| compound | symmetry | system | theory | remark | calculated band gap [eV] | lab value |
|---|---|---|---|---|---|---|
| C7H6N4Se3 | P-1 | - | rVV10 | - | 1.4 | - |
| monoclinic Zr4CoPdP2 | Pm | - | HSE06 | - | 0.0 | - |
| orthorhombic lanthanum tantalate | - | - | mBJ | - | 4.4 | - |
| InGa2Sb3As6 | P3m1 | on the lattice of InGa2Al3As6 | HSE06 | - | 0.0 | - |
| Ca2Zn7Al | P-4m2 | - | HSE06 | - | 0.0 | - |
| BaSnV2O8 | P-3m1 | on the lattice of BaTiV2O8 | LDA+U | - | 3.5 | - |
| KNbS3 | Amm2 | -3.6% uniaxial strain along [001], other dimensions held | r2SCAN | doubtful: it relaxed to a cell whose proportions differ from the given one's by over 8% | 0.6 | - |
| orthorhombic Rb2MnBr4 | Fmmm | under uniaxial strain of +1% in the [001] direction | optPBE-vdW | - | 2.1 | - |
| alpha-NbPt3 | - | +1% biaxial strain in (100), no Poisson relaxation | PBEsol | - | 0.0 | - |
| Pb4Rh2Au2CN | I4/mmm | - | WC | - | 0.0 | - |
| tetragonal Y6Ru4ZnCd | P4/mmm | under uniaxial strain of -1.5% in the [001] direction | r2SCAN | - | 0.0 | - |
| tetragonal carbon dioxide | P42/mnm | pressure: 0.5 GPa | HSE06+D3 | - | 8.4 | - |
| hexagonal Ga2TeSe | P-6m2 | - | evGW@r2SCAN | - | 1.5 | GaTe0.5Se0.5 (alloy, monoclinic, C2/m): band gap = 1.8 eV (nanostructure, photoluminescence) |
| orthorhombic perovskite bismuth indate | Pna21 | - | HSE06 | - | 4.2 | - |
| rhombohedral Sr4PdAg3 | R-3m | - | PBEsol | - | 0.0 | - |
| orthorhombic SNF3 | Pnma | - | MGGAC | - | 5.6 | - |
| tetragonal Ga2Al4P3Sb3 | P-4m2 | -3.6% isotropic strain within the (001) plane | TASK | - | 1.0 | - |
| trigonal AlB5N6 | P3m1 | -3.6% isotropic strain within the (10-10) plane | GW (G₀W₀@PBE) | - | 4.9 | - |
| monoclinic AuCuO | P21/m | -1% isotropic strain within the (100) plane | HSEsol | - | 1.4 | - |
| monoclinic Ti4PtS10 | C2/m | - | GFN1-xTB (tight binding) | - | 0.3 | - |
| monoclinic Mg5ZrTa3 | C2/m | C2/m site ordering, fraction of unlike pairs = 50% | HSE06 | - | 0.0 | - |
| CsGaBr6 | P1 | - | HSEsol | - | 3.4 | - |
| monoclinic Mg2GaAl2 | P2/m | - | HSE06 | - | 0.0 | - |
| orthorhombic Ta3Co5 | Cmmm | uniaxial [010] strain of -3.6%, laterally clamped | r2SCAN | - | 0.0 | - |
| orthorhombic In2C3P6 | Cmmm | - | MS0 | - | 0.0 | - |
| TiRuPtAl | I-4m2 | - | rev-vdW-DF2 | - | 0.0 | - |
| IrPt2PdSi4 | Pm | +2% biaxial strain in the (010) plane, other dimensions held | WC | - | 0.0 | - |
| 6H-zinc sulfide | - | -1% isotropic strain within the (10-10) plane | HSE06 | - | 3.4 | unstrained ZnS (6H, P63mc): band gap = 3.84 eV |
| trigonal WSSe | P3m1 | - | HSE06@PBE | - | 0.9 | WSSe (P3m1): optical gap = 1.84 eV (film, 1 layer, photoluminescence band centre) |
| triclinic C4H6O2Te2 | P-1 | - | r2SCAN0 | - | 2.6 | - |
| FeIr2Rh | I-4m2 | - | r2SCAN | - | 0.0 | - |
| orthorhombic CrPSiO | Pmc21 | ↑↓↑↓ spin order | HSE06 | - | 0.0 | - |